First-principles data

1. ZrTaTi2Si4 in Pmmm, orthorhombic: PBEsol atomic volume 15.4 A^3/atom
2. In3AlP4 in R3m, rhombohedral, -2% biaxial strain in the (0001) plane: PBEsol strain energy 9.259 meV per atom, avg. in-plane stress (+ = tension) -3.123 GPa
3. PtCoSi4 in P4/mmm, tetragonal: SevenNet-l3i5 (machine-learned potential) lowest q = 0 optical phonon frequency ν_opt (minus sign if imaginary) 114.0 cm^-1
4. GaAlN2 in P3m1, trigonal, P3m1 order with 12% unlike pairs: PBE theoretical band gap 2.52 eV
5. NbWTe4 in P-6m2, hexagonal: MACE-MPA-0 (machine-learned potential) (remark: doubtful: it includes the strain energy of another functional's geometry) E_form -0.28 eV/atom
6. In5Ga3S8 in C2, monoclinic: PBEsol S-site bond distance averaged over the first neighbor shell 2.580 Å
7. Zr5Te2Se2 in C2/m: LDA a-axis length 14.68 Å, b 3.693 Å, c-axis length 10.09 Å, calculated density 7.207 g/cc, mean nearest-neighbor separation 2.771 Å, ∠(a, c) of the conventional cell 132.9 °
8. GeSe2 (germanium(IV) selenide) in I-42d, tetragonal, +4.5% uniaxial strain along [001]: PBE strain energy 2.641 meV per atom, uniaxial stress (tension positive) 0.633 GPa
9. hexagonal Mg2Ni in P6_222, hexagonal: PBE a-axis length 5.198 Å, c-axis length 13.20 Å, calculated density 3.462 g/cc, mean nearest-neighbor separation 2.645 Å, shortest Ni nearest-neighbour distance 2.599 Å, distance from nickel to the furthest atom in its first coordination sphere 2.684 Å; vs measured: a = 5.212, c = 13.247 Å (hexagonal), density = 3.46 g/cm³ (Mg2Ni type)
10. AlB3N4 in Imm2, orthorhombic: r²SCAN+D3(BJ) (remark: doubtful: it includes the strain energy of another functional's geometry) E_form -1.00 eV/atom
11. Ti2NbCo8Cu in Pmm2, orthorhombic, +2% biaxial strain in the (001) plane, other dimensions held: LDA DOS near E_F (about ±0.4 eV) 1.442 states/eV per atom
12. diamond (carbon), -1% biaxial strain in the (001) plane: AIREBO (force field) (remark: without LO-TO splitting) top zone-centre optical mode 1686 cm^-1; vs measured: unstrained C (diamond, Fd-3m): highest zone-centre phonon = 1332.3 cm⁻¹ (triply degenerate, only first-order mode, Raman)
13. Cs2SnZnBr6 in I4/m, tetragonal: PBE theoretical band gap 1.15 eV
14. Li2Ag in P6/mmm, hexagonal: PET-OMat-S (machine-learned potential) (remark: without LO-TO splitting) top zone-centre optical mode 403 cm^-1
15. Sr2CeWS6 in P4/mmm, tetragonal, at 8 GPa: PBEsol atomic volume 22.3 A^3/atom
16. Ag5FCl4 in I4/mmm, tetragonal: PET-OMAD-S (machine-learned potential) atomic volume 20.4 A^3/atom
17. HfOS (hafnium oxysulfide) in P2_13, cubic: PBE E_form -2.57 eV/atom
18. In6N5P in P3m1, +1.6% biaxial strain in the (0001) plane: r2SCAN atomic volume 17.4 A^3/atom
19. PdSe (palladium monoselenide) in Fm-3m, cubic: PET-OMAD-S (machine-learned potential) B_0 119 GPa
20. wurtzite boron monophosphide, -1.5% uniaxial strain along [11-20]: GFN1-xTB (tight binding) strain energy 2.962 meV per atom, uniaxial stress (tension positive) -5.333 GPa
21. alpha-tellurium(IV) oxide, -0.8% biaxial strain in the (001) plane: PET-OMat-S (machine-learned potential) atomic volume 15.5 A^3/atom; vs measured: unstrained TeO2 (P41212): volume = 14.70 Å³/atom (diffraction)
22. heazlewoodite (trinickel disulphide), +3% biaxial strain in the (0001) plane: r2SCAN lowest q = 0 optical phonon frequency ν_opt (minus sign if imaginary) 167.5 cm^-1
23. theta-CuGa2, +1.5% biaxial strain in the (001) plane: PET-OMat-S (machine-learned potential) (remark: without LO-TO splitting) top zone-centre optical mode 223 cm^-1
24. Pb2HfTiO6 in Fm-3m, cubic, +2% biaxial strain in the (001) plane, other dimensions held: mBJ hole effective mass m_h* harmonically averaged over directions 0.567 m₀
25. Zn2SSe in P3m1, trigonal: PBEsol atomic volume 20.8 A^3/atom
26. SnSiO4 in Cmmm, +1.2% biaxial strain in the (010) plane: RPBE atomic volume 10.8 A^3/atom
27. FePd2Pt in Pmmm, orthorhombic: PET-OMat-S (machine-learned potential) lowest q = 0 optical phonon frequency ν_opt (minus sign if imaginary) 102.4 cm^-1
28. GeO2 in C2221: LDA effective mass of electrons 0.48 m₀
29. CsScMn2F10 in Pmma, orthorhombic: PBE+U magnetic moment 0.57 μB/atom
30. Sr2HfTiO6 in P4/mmm, tetragonal: revPBE (remark: doubtful: it includes the strain energy of another functional's geometry) E_form -3.03 eV/atom
31. RuTiSn in P6_3/mmc, hexagonal: r2SCAN (remark: doubtful: it includes the strain energy of another functional's geometry) E_form -0.39 eV/atom
32. KBaSnBiO6 in F-43m, cubic, at 12 GPa: mBJ (remark: doubtful: the gap is so narrow that the bands may be inverted) effective mass of electrons 0.14 m₀